{"formula": "MoAs2", "sg": "C2/m", "case": "+1.2% biaxial strain in the (001) plane", "xc": "DFT (r2SCAN)", "volume [Å³/atom]": 17.3, "measured": "unstrained MoAs2 (C2): volume 16.77 Å³/atom (diffraction)"}
{"formula": "Mn3Fe2Ni2", "sg": "Imm2", "case": "at 10 GPa", "xc": "DFT (PBEsol)", "remark": "doubtful", "volume [Å³/atom]": 10.0}
{"formula": "Sc2Hf6AsP3", "sg": "Amm2", "xc": "DFT (r2SCAN)", "volume [Å³/atom]": 18.4}
{"formula": "CdSe", "sg": "R-3m", "xc": "rev-vdW-DF2", "volume [Å³/atom]": 30.8, "measured": "CdSe (P63mc): volume 28.05 Å³/atom (diffraction)"}
{"formula": "Pd3Ni3Ag2AuSn6", "sg": "R3", "case": "-1% biaxial strain in the (10-10) plane", "xc": "PET-OMAD-S (machine-learned potential)", "volume [Å³/atom]": 17.5}
{"formula": "CaSnCl4", "sg": "C2/m", "case": "+3.6% biaxial strain in the (100) plane", "xc": "r²SCAN+rVV10", "volume [Å³/atom]": 29.1}
{"formula": "Li3MoO3Br3", "sg": "R3", "xc": "DFT (PBEsol)", "volume [Å³/atom]": 16.8}
{"formula": "Co2O3", "sg": "Cmcm", "xc": "PET-OMat-S (machine-learned potential)", "remark": "not the ground state", "volume [Å³/atom]": 8.9}